crystal  symmetry  system  method  remark  result  experimental value
CrSc₂N₃  C2/m  -  PET-OMat-S (machine-learned potential)  -  isotropic shear modulus μ (Hill approximation) 137.6 GPa; E_Hill 335.7 GPa; isotropic Poisson ratio (VRH) 0.220; polycrystalline longitudinal sound velocity 8.982 km/s; polycrystalline shear wave velocity 5.383 km/s; Debye temperature from elastic constants 804.2 K  -
galena (PbS)  Fm3̄m  -  rVV10  -  maximum zone-centre vibrational frequency of the computational cell 228.3 cm^-1  -
Sn₂Ge₃C  Imm2  -  r²SCAN  -  Debye temperature from elastic constants 326.2 K  -
BN  P6̄m2  uniaxially strained by +1.5% along [0001]  r²SCAN+rVV10  -  energy relative to the unstrained structure 0.222 meV/atom; uniaxial normal stress (compression negative) 0.518 GPa  -
ScIn₃O₆  R3̄  -  r²SCAN+D3(BJ)  -  mh* (harmonic average over directions) 2.139 m_0  -
InAg₂Au₂  C2/m  -  GGA-PBEsol  -  DOS within ~0.2 eV of EF 0.280 states/eV per atom; isotropic shear modulus μ (Hill approximation) 29.07 GPa; E_Hill 81.01 GPa; isotropically averaged Drude plasma energy 8.051 eV; direction-averaged resistivity scaling figure of merit (ρ0λ) 9.595 10⁻¹⁶ Ω m²; isotropic Poisson ratio (VRH) 0.393  -
Nb₂Se  P4/nmm  -  PBEsol+DMFT  -  largest lasting magnetic moment of any d shell in the paramagnetic regime 0.121 μ_B; highest instantaneous on-site magnetic moment of the d electrons 1.730 μ_B; quasiparticle mass enhancement 1/Z 1.108  -
Pb₆S₂TeSe₃  Amm2  -  TASK  -  mh* (harmonic average over directions) 0.207 m_0  -
Al₈N₅P₃  P3m1  using the Ga₈N₅P₃ cell parameters  BEEF-vdW  -  calculated energy gap 0.00 eV  -
In₃Pd₂  P3̄m1  uniaxially strained by +1% along [112̄0]  r²SCAN  doubtful: the k-mesh, or the interpolation on it, may be too coarse; without LO-TO splitting  maximum zone-center phonon frequency (no LO-TO splitting) 176 cm^-1  -
Ta2NbW5  P-4m2  -  rev-vdW-DF2  -  calculated energy gap 0.00 eV  -
Al₂SrB₂O₇  R32  -  N12  -  cell volume per atom 13.7 Å³/atom  volume = 13.84 Å³/atom (diffraction)
Na2SnGeCl6  R3  -  r²SCAN  -  mh* (harmonic average over directions) 1.849 m_0; isotropic shear modulus μ (Hill approximation) 3.70 GPa; E_Hill 9.56 GPa; single-crystal elastic constant C11 13.95 GPa; single-crystal elastic constant C12 7.91 GPa  -
TiTaVRh  F-43m  -  r²SCAN  -  room-temperature resistivity 22.2 uOhm cm  -
D022 NbAl3  I4/mmm  -2.4% biaxial strain in the (110) plane  GGA-PBEsol  without LO-TO splitting  maximum zone-center phonon frequency (no LO-TO splitting) 404 cm^-1  -
VTa₂MoC₃  R3m  -  vdW-DF-cx  doubtful: it includes the strain energy of another functional's geometry  heat of formation -0.52 eV/atom  -